PET-OMat-S (machine-learned potential) predicts that Sc2TiIn (space group P4/mmm) has a bulk modulus B of 70 GPa.

MACE-MPA-0 (machine-learned potential) predicts that Pb2Cd2SnSe5 (space group C2/m) has a bulk modulus B of 48 GPa.

r2SCAN gives TiW6Al (space group R-3m) a bulk modulus B of 259 GPa.

SevenNet-l3i5 (machine-learned potential) predicts that Ti2MoCo6Ni3 (space group R3m) has a bulk modulus B of 191 GPa.

PET-OMat-S (machine-learned potential) gives TaNb3Pt2Si4 (space group Cm) a bulk modulus B of 203 GPa.

PET-MAD-S 1.6 (machine-learned potential) gives Hg4Mg2SeTe5 (space group Cm) a bulk modulus B of 40 GPa.

SevenNet-l3i5 (machine-learned potential) gives B5PAs4 (space group R3m) a bulk modulus B of 130 GPa.

MACE-MPA-0 (machine-learned potential) gives SrCaBi6 (space group Amm2) a bulk modulus B of 43 GPa.

MACE-MPA-0 (machine-learned potential) gives CaPdSi (space group P21/c) a bulk modulus B of 60 GPa.

PBEsol gives gallium selenide (space group Fm-3m) a bulk modulus B of 71 GPa. When GaSe (P-6m2) is measured, the bulk modulus is 28.6 GPa (the Reuss average, which is a lower bound, from measured elastic constants).

SevenNet-0 (machine-learned potential) predicts that Ru2CuAl4 (space group R-3m) has a bulk modulus B of 152 GPa.

rigid-ion Morse (force field) gives Ba2SnGeO6 (space group P4/mmm) a bulk modulus B of 167 GPa.